First-principles data

MnNi7Sb2As2 (I4/mmm) by r2SCAN+SOC => spin contribution to the magnetization 0.27 T
Fe3Pt (Fm-3m) by r2SCAN+SOC => spin contribution to the magnetization 2.10 T [experiment: Fe0.75Pt0.25 (Pm-3m): saturation moment per atom = 2.15 μB]